Simulation summary

tetragonal ordered Hf0.75Zr0.25O2 (space group P-4m2, no. 115), -3% equibiaxial strain in (001) by DFT-PBE (remark: doubtful) → average electron effective mass 1.09 m0
tetragonal CoPt3AgCd3 (space group P4mm, no. 99) by DFT-PBE → theoretical density 13.20 g/cm^3, average nearest-neighbor distance ⟨d_NN⟩ 2.790 Å, unit cell dimension a 4.120 Å, lattice parameter c 8.074 Å, avg. NN distance at the Pt site (12 neighbors) 2.854 Å
orthorhombic Pb4Ti2Sb2O13 (space group Imm2, no. 44), +0.75% equibiaxial strain in (100) by PET-OMat-S (machine-learned potential) → E(ε) − E(0) 1.152 meV atom⁻¹, avg. in-plane stress (+ = tension) 1.719 GPa
tetragonal CaTiO3 (space group P4mm, no. 99) by MACE-MPA-0+D3(BJ) (machine-learned potential) (remark: doubtful: it relaxed to a cell whose proportions differ from the given one's by over 8%) → average volume per atom 11.8 Å³ per atom; vs lab value: CaTiO3 (Pnma): volume 11.17 Å³/atom (diffraction)